DFT results

| Compound | Symmetry | System | Method | Calculated smallest direct gap [eV] | measured |
|---|---|---|---|---|---|
| AuGaF4 | Cmmm | fixed AuAlF4 cell | DFT-LDA | 0.382 | - |
| NaNbN2 | R-3m | - | PBE0@PBE | 3.183 | - |
| WMoS2Se2 | Pm | - | GGA-PBEsol | 1.249 | WMoS2Se2 (alloy, P63/mmc): optical gap 1.74 eV (nanostructure, UV-Vis absorbance) |
| HfPt2SSe5 | - | 2D form, uniaxial Δa/a0 = +2% at fixed transverse dimensions, with a the shortest lattice vector | HSE06@PBE | 1.859 | - |
| CaSnPbCl6 | P312 | +1.2% biaxial strain parallel to (0001) | GGA-PBEsol | 2.721 | - |
| HfZrO4 | P-4m2 | +2.4% biaxial strain in the (001) plane | GW (G₀W₀@PBE) | 5.411 | - |
| Pb2SiSe4 | P2_1/c | +1.5% biaxial strain parallel to (001) | r²SCAN | 1.985 | - |
| ordered MoSe1.5Te0.5 | P3m1 | uniaxial [0001] strain of +1.5%, laterally clamped | HSE06@PBE | 1.702 | MoSe1.5Te0.5 (alloy, P63/mmc): optical gap 1.42 eV (1 layer, photoluminescence peak) |
| InAlO3 | P6_3/mmc | - | HSE | 4.087 | - |
| Zn2SnGeO6 | C2/m | uniaxial strain ε = -1% along [001] | GGA-PBE | 1.601 | - |
| Ta3SbO10 | Pm | uniaxial strain ε = +0.75% along [010] | HSE06@PBE | 3.021 | - |
| BiGaO3 | C2/m | uniaxial strain ε = +1.6% along [001] | GGA-PBE | 1.895 | - |